Calculated properties

With DFT (r2SCAN), we obtain for TiW3Al2C2 (P3m1) a volume of 13.2 Å³/atom. With DFT (PBEsol), we obtain for CrRuCuIn (P4mm, No. 99) (remark: not the ground state) a volume of 14.7 Å³/atom. With PET-MAD-S 1.6 (machine-learned potential), we obtain for ordered K₀.₅Li₁.₅TlI₁.₅Br₁.₅ (Cm, No. 8) a volume of 31.1 Å³/atom. Calculations on Pd4Te7S (R3) with DFT (PBE) yield a volume of 24.2 Å³/atom. Calculations on WZ InP with MACE-MPA-0 (machine-learned potential) yield a volume of 26.7 Å³/atom. In the lab, InP (F-43m) shows a volume of 25.03 Å³/atom (diffraction). With DFT (PBEsol), we obtain for ordered Mg₃As₁.₅P₀.₅ (R3̄m, No. 166) a volume of 22.9 Å³/atom. With PET-MAD-S 1.6 (machine-learned potential), we obtain for ordered CdSe₀.₂₅Te₀.₇₅ (R3m, No. 160) a volume of 33.6 Å³/atom. Calculations on Zr₂Rh (I4/mcm, No. 140) with DFT (PBEsol) yield a volume of 19.2 Å³/atom. With PBE+D3(BJ), we obtain for WPtTe4 (P21/m) a volume of 25.0 Å³/atom. With DFT-LDA, we obtain for ZrSiO₄ (I4₁/amd, No. 141) a volume of 10.7 Å³/atom. When ZrSiO4 (I41/amd) is measured, the volume is 10.93 Å³/atom (diffraction). Calculations on ordered In₀.₈Al₀.₂P₀.₆Sb₀.₄ (Cm, No. 8) with SevenNet-0 (machine-learned potential) yield a volume of 28.7 Å³/atom. With DFT (r2SCAN), we obtain for Zr₃Ru₃V₂Si (P6̄, No. 174) a volume of 16.4 Å³/atom. Calculations on ScGaO₃ (R3c, No. 161) with DFT (PBEsol) yield a volume of 10.6 Å³/atom. Calculations on Bi₂CdS₄ (I4̄2d, No. 122) with PET-OMAD-S (machine-learned potential) yield a volume of 25.7 Å³/atom. With PET-OMat-S (machine-learned potential), we obtain for Mn₂PdNi (P4/mmm, No. 123) a volume of 13.7 Å³/atom. Calculations on SiGe7 (R3) with DFT-LDA yield a volume of 19.5 Å³/atom. Calculations on Bi2O2Se (I4/mmm) with SevenNet-l3i5 (machine-learned potential) yield a volume of 19.1 Å³/atom. Measurements on it find a volume of 18.49 Å³/atom (diffraction). Calculations on SrNbO3 (R-3m) with DFT (r2SCAN) yield a volume of 13.2 Å³/atom. In the lab, SrNbO3 (Pnma) shows a volume of 13.07 Å³/atom (diffraction). With DFT (PBEsol), we obtain for TiRuO4 (P-421m) a volume of 10.3 Å³/atom. Calculations on bcc In with DFT (PBE) yield a volume of 27.8 Å³/atom. In experiments on In (I4/mmm), the volume is 26.02 Å³/atom (diffraction). Calculations on ordered Cd₀.₅Hg₀.₅Te (P4̄m2, No. 115) with PBEsol+D3(BJ) yield a volume of 32.9 Å³/atom. With revPBE, we obtain for corundum-type In₂O₃ (R3̄c, No. 167) a volume of 13.8 Å³/atom. In the lab, it shows a volume of 12.61 Å³/atom (diffraction). Calculations on GaTaO4 (Cmc21) with SevenNet-0 (machine-learned potential) yield a volume of 13.0 Å³/atom. With PET-OMat-S (machine-learned potential), we obtain for TiNbSi₂ (Immm, No. 71) a volume of 15.4 Å³/atom.